DFT results

crystal, space group, system, functional, remark, highest Γ-point phonon frequency [1/cm], experiment
TaP, I41md, -2.4% uniaxial strain along [100], DFT-LDA, without LO-TO splitting, 417, "unstrained TaP (I41md): highest zone-centre phonon = 411 cm⁻¹ (single crystal, Raman at room temperature)"
lanthanum tantalate, P2/c, +1% uniaxial strain along [001], r2SCAN meta-GGA, without LO-TO splitting, 793, "unstrained LaTaO4 (P21/c): highest zone-centre phonon = 832 cm⁻¹ (polycrystal, 97.5% dense, infrared reflectivity fit)"
ordered YSc₁.₅In₀.₅N₃, C2/m, -, DFT (PBE), without LO-TO splitting, 581, -
RbVMnO6, Imma, -, DFT-LDA, without LO-TO splitting, 843, -